DFT results

With DFT-LDA, we obtain for KPbTlBr6 (P312) (remark: without LO-TO splitting) an ω_max(Γ) of 153 cm⁻¹. Calculations on As4Se3 (R-3m) with vdW-DF-cx (remark: without LO-TO splitting) yield an ω_max(Γ) of 262 cm⁻¹. Calculations on InMnGaF6 (P312) (under biaxial strain of -1.5% in the (0001) plane) with PBEsol0 yield a volume per atom of 16.2 A^3/atom. With DFT (r2SCAN), we obtain for CaGa2Sb2O7 (R32) a volume per atom of 15.9 A^3/atom. With rSCAN, we obtain for Sc3ZnGa3Ge2 (P-62m) (remark: doubtful: it includes the strain energy of another functional's geometry) a ΔE_f of -0.60 eV per atom. With hybrid DFT (HSE06), we obtain for LaZrAu2Ge2 (P-3m1) a volume per atom of 21.1 A^3/atom. With PET-OMAD-S (machine-learned potential), we obtain for Pb4CdTeSe4 (I4/m) (remark: without LO-TO splitting) an ω_max(Γ) of 127 cm⁻¹. Calculations on Si3C (P3m1) (P = 5 GPa) with DFT (r2SCAN) yield an electronic density of states near the Fermi level (within about 0.2 eV) of 0.204 states/eV per atom, a mean magnitude of the group velocity on the Fermi surface of 5.445 10⁵ m/s, a polarization-averaged intraband plasma energy of 3.477 eV, an in-plane Drude plasma frequency of 3.897 eV, a c-axis Drude plasma frequency of 2.427 eV and a ρ × λ (directional average) of 23.76 10⁻¹⁶ Ω m². Calculations on CaLiSb (I4/mmm) with PET-OMAD-S (machine-learned potential) yield a second-order elastic constant C44 of 13.94 GPa, a Poisson's ratio (Hill) of 0.243, a longitudinal wave velocity of the polycrystalline aggregate of 4.143 km s⁻¹, a transverse wave speed c_T in a polycrystalline solid of 2.413 km s⁻¹ and a Debye characteristic temperature from elastic data of 271.9 K. Calculations on Bi2S3 (R-3c) (under uniaxial strain of -0.8% in the [0001] direction) with DFT (r2SCAN) (remark: without LO-TO splitting) yield an ω_max(Γ) of 288 cm⁻¹. Calculations on V3CN2 (Amm2) (lattice parameters set to Ta3CN2 values) with LAK yield an electronic density of states near the Fermi level (within about 0.2 eV) of 0.306 states/eV per atom. With DFT (PBEsol), we obtain for Cs2AgGaF6 (Fm-3m) a ΔE_f of -2.44 eV per atom. Calculations on Li2TlAsI6 (R-3) (+2% uniaxial strain along [0001], other dimensions held) with GW (G0W0 from PBE) yield a calculated band gap of 3.01 eV. Calculations on ZnHg3S3Te (Pmn21) with Stillinger-Weber (force field) yield a B_0 of 66 GPa. When unstrained GeO2 (rutile-type, P42/mnm) is measured, the highest zone-centre phonon is 873 cm⁻¹ (300 K, micro-Raman spectroscopy). Calculations on rutile GeO2 (shear strain of +1.5% between the [001] and [100] directions) with rigid-ion Morse (force field) (remark: without LO-TO splitting) yield an ω_max(Γ) of 975 cm⁻¹. With rVV10, we obtain for Eu2CuZn (R3m) a mean magnitude of the group velocity on the Fermi surface of 2.048 10⁵ m/s, a spin polarization ratio near the Fermi energy of 48.82 %, a Voigt–Reuss–Hill shear modulus of 9.60 GPa, a Young's modulus (Voigt–Reuss–Hill average) of 25.55 GPa, a second-order elastic constant C11 of 51.08 GPa and a second-order elastic constant C12 of 28.97 GPa.